DFT results

At the SevenNet-l3i5 (machine-learned potential) level, Pb4AuCo in I422, #97 (remark: without LO-TO splitting) shows a highest-frequency Γ mode without LO–TO splitting of 101 1/cm.

At the MACE-MPA-0 (machine-learned potential) level, CuGaS2 in P3m1 (remark: without LO-TO splitting) shows a highest-frequency Γ mode without LO–TO splitting of 353 1/cm. In experiments on CuGaS2 (chalcopyrite, I-42d), the highest zone-centre phonon is 372 cm⁻¹ (Raman spectroscopy).

According to PBEsol, NiCoGeSi in Pmc2_1, #26 (remark: without LO-TO splitting) has a highest-frequency Γ mode without LO–TO splitting of 402 1/cm.

According to PBE+D3(BJ), Sb2AsClBr2 in Pmn2_1, #31 (remark: without LO-TO splitting) has a highest-frequency Γ mode without LO–TO splitting of 219 1/cm.

At the PET-OMat-S (machine-learned potential) level, Cu3Ag2Ni in C2/m, #12 (remark: without LO-TO splitting) shows a highest-frequency Γ mode without LO–TO splitting of 230 1/cm.

According to LDA+U, CrVO2Cl2 in Pmm2, #25 (remark: without LO-TO splitting) has a highest-frequency Γ mode without LO–TO splitting of 653 1/cm.

According to PET-OMat-S+D3(BJ) (machine-learned potential), Bi2Sb2SeTe5 in Pm, #6 (remark: without LO-TO splitting) has a highest-frequency Γ mode without LO–TO splitting of 160 1/cm.

According to SevenNet-l3i5 (machine-learned potential), ordered Ta0.5Nb0.5C in C2/m, #12 (remark: without LO-TO splitting) has a highest-frequency Γ mode without LO–TO splitting of 641 1/cm.